Computed values

Within vdW-DF-cx, TaRhIrAl (Pmmm) is found to have an atomic volume of 14.9 A^3/atom.
Within HSE06, CeCuGe (P6₃/mmc, no. 194) is found to have a total magnetic moment per atom of 0.34 μB per atom. Experiment gives it a saturation moment per atom of 0.4 μB (powder, 4.2 K, magnetization to 35 T extrapolated to zero field).
ZrCuGa2 (P4/nmm) was studied in MACE-MPA-0 (machine-learned potential), where its ΔE_f equals -0.39 eV per atom.
Within HSE06, Cd₂BaP₂ (I4/mmm, no. 139) is found to have a theoretical lowest direct band-gap energy E_dir of 0.974 eV. In the lab, Cd2BaP2 (P-3m1) shows a band gap of 1.46 eV (powder, photoluminescence).
Within HSE06, Ti₄Ir₃RhSb₄ (P-43m, no. 215) (remark: doubtful: it includes the strain energy of another functional's geometry) is found to have a mixing enthalpy with respect to F-43m TiRhSb and F-43m TiIrSb of 0.050 meV/atom.
Hf₃Ti₆CN₂ (C2/m, no. 12) was studied in SCAN+rVV10, where its atomic volume equals 14.8 A^3/atom.
Within PBEsol, Cd₄ZnSTe₄ (R3m, no. 160) is found to have an elastic stiffness c33 of 78.03 GPa, an elastic stiffness c44 of 13.68 GPa, a Poisson's ratio ν_H in the Hill approximation of 0.342, a longitudinal sound velocity v_l (polycrystalline) of 3.417 km/s, an aggregate shear-wave velocity V_S of 1.674 km/s and a Debye temperature from elastic constants of 178.4 K.
Within PBEsol, Hf₂ZrTiN₄ (P3m1, no. 156) is found to have an elastic stiffness c33 of 580.5 GPa, an elastic stiffness c44 of 115.0 GPa, a Poisson's ratio ν_H in the Hill approximation of 0.256, a longitudinal sound velocity v_l (polycrystalline) of 6.837 km/s, an aggregate shear-wave velocity V_S of 3.917 km/s and a Debye temperature from elastic constants of 582.4 K.